crystal	space group	case	method	remark	calculated band gap [eV]	experiment
BaLaPd2P2 (barium lanthanum palladium phosphide)	C2/m, #12	-	HSE06	-	0.00	-
HfZrPtSe6 (hafnium zirconium platinum selenide)	P3m1, #156	(0001) in-plane biaxial strain of +1%	sX-LDA	doubtful: the gap is so narrow that the bands may be crossed or inverted	0.12	-
BaPtAl2 intermetallic	R-3m, #166	-	MS2	-	0.00	-
BaCuGaSn2 intermetallic	I4mm, #107	-	HISS	-	0.00	-
SrSn2N2 (strontium tin nitride)	R-3m, #166	-	r²SCANh	-	1.64	-
Ga2S3	Imm2	+1% biaxial strain in the (001) plane	r²SCAN	-	1.93	unstrained Ga2S3 (Cc): band gap = 3.2 eV
rhombohedral boron monosulfide	-	-	DD-r²SCANH	-	3.19	band gap = 3.1 eV (rhombohedral layered r-BS, powder, 300 K, UV-visible absorption spectroscopy)
Ni5Sn intermetallic	Cmmm, #65	-	AM05	-	0.00	-
Ga3AlO6 (gallium aluminum oxide)	R-3, #148	-	HSE06	-	4.83	Al0.5Ga1.5O3 (alloy, monoclinic beta, C2/m): band gap = 5.15 eV (film, XPS energy loss onset)
NaRbTeCl6	P312, #149	uniaxial strain ∥ [1-100]: -1.2%	vdW-DF-cx	-	3.15	-
Sr6SbAs2Br3	C2/m, #12	-	PBEsol	-	1.18	-
sulfur trioxide (SO3)	P21/c, #14	(001) in-plane biaxial strain of +0.75%	LDA	-	5.61	-